Simulation summary

| Formula | Symmetry | System | Theory | Remark | Result | experimental value |
|---|---|---|---|---|---|---|
| magnesium indium selenide | I$\bar{4}$ | - | LDA | - | volume 27.3 Å³/atom | - |
| CoGe$_2$I$_6$ | C2/m | - | PBEsol+SOC | - | largest spin moment on one atom 2.244 μB; largest orbital moment on one atom, in size 0.317 μB | - |
| BeCd$_2$S$_2$Se | Imm2 | - | PET-MAD-S 1.6 (machine-learned potential) | - | formation energy -0.84 eV/atom | - |
| C$_4$SiTaZr$_2$ | P3m1 | (11$\bar{2}$0) biaxial strain, ε = -1.5% | rev-vdW-DF2 | - | density of states within about 0.2 eV of the Fermi level 0.384 states/eV per atom | - |
| CMo$_2$NTa$_2$ | P$\bar{3}$m1 | - | r2SCAN | - | lattice constant a 3.097 Å; lattice constant c 9.435 Å; density 12.28 g/cm³; mean distance to the nearest neighbour 2.142 Å | - |
| BaAg$_2$O$_2$ (barium silver oxide) | I4$_1$/amd | - | r2SCAN | without LO-TO splitting | highest zone-center phonon 518 cm-1 | - |
| LaNi$_2$As$_2$ (lanthanum nickel arsenide) | Fmmm | - | r2SCAN | - | calculated band gap 0.00 eV | - |
| Ru$_2$PtNi intermetallic | Pmmm | - | PBEsol | - | formation energy 0.11 eV/atom | - |
| Nb$_2$ZrTiN$_4$ (niobium zirconium titanium nitride) | P3m1 | in the Hf$_2$ZrTiN$_4$ lattice | SCAN | - | density of states within about 0.2 eV of the Fermi level 0.286 states/eV per atom | - |
| Ru$_2$Co intermetallic | P6$_3$/mmc | - | PBEsol | - | volume 12.4 Å³/atom | - |
| AlAs$_3$GaIn$_2$P | Pmm2 | - | HISS | - | calculated band gap 1.76 eV | - |
| Cu$_6$InSb (copper indium antimonide) | P$\bar{6}$m2 | - | r2SCAN | - | volume 14.1 Å³/atom | - |
| HfIrCuSn intermetallic | I$\bar{4}$m2 | - | PET-OMAD-S (machine-learned potential) | - | formation energy -0.46 eV/atom | - |
| CdCu$_2$SSeSiTe$_2$ | Cm | - | r2SCAN | doubtful | hole mass (harmonic mean over directions) 0.331 m_e | - |
| CoPt3 | C2/m | +3.6% biaxial strain in the (001) plane, other dimensions held | PET-OMat-S (machine-learned potential) | - | lowest optical phonon at the zone centre (negative if imaginary) 66.49 cm⁻¹ | - |
| KLaS2 | R-3m | +3% uniaxial strain along [1-100] | r2SCAN | - | volume 29.6 Å³/atom | unstrained KLaS2 (R-3m): volume 28.79 Å³/atom (300 K, diffraction) |
| NbCu$_2$ intermetallic | P6/mmm | in the NbAu$_2$ lattice | PBEsol | - | resistivity from phonons at 300 K (along c) 17.32 μΩ cm; electron-phonon coupling constant λ 0.332; electrons' mean free path at 300 K 5.369 nm | - |
| Al$_3$As$_3$GaSb | P3m1 | - | GW (G0W0 from HSE06) | - | calculated smallest direct gap 1.149 eV | - |
| L10 iron platinum | - | - | r2SCAN-L | - | magnetic moment 1.69 μB/atom | net moment 1.7 μB/atom |
| ScNbO4 | C2/c | - | r2SCAN+D3(BJ)-ATM | doubtful: it includes the strain energy of another functional's geometry | formation energy -3.36 eV/atom | - |
| CaAgCuSi$_2$ (calcium silver copper silicide) | I$\bar{4}$m2 | at 6 gigapascals | LDA | - | calculated band gap 0.00 eV | - |
| scandium sesquisulfide | R$\bar{3}$c | - | LDA | - | formation energy -2.06 eV/atom | Sc2S3 (Fddd): formation enthalpy -1171.5 kJ/mol (298 K) |
| N$_2$OZr$_2$ | I4/mmm | - | LDA | - | lowest optical phonon at the zone centre (negative if imaginary) 160.8 cm⁻¹ | - |
| TiRuGa intermetallic | P$\bar{6}$2m | - | HSE06 | - | volume 14.5 Å³/atom | - |